Benchmark for CuTiSn (P63mc)

Lattice constant c
- calculated, GGA-PBE: 6.067 Å
- calculated, GGA-PBEsol: 5.97 Å
- calculated, r²SCAN: 6.09 Å
- measured: 6.017 Å (powder)

Lattice constant a
- calculated, GGA-PBEsol: 4.356 Å
- calculated, r²SCAN: 4.369 Å
- calculated, GGA-PBE: 4.414 Å
- measured: 4.397 Å (powder)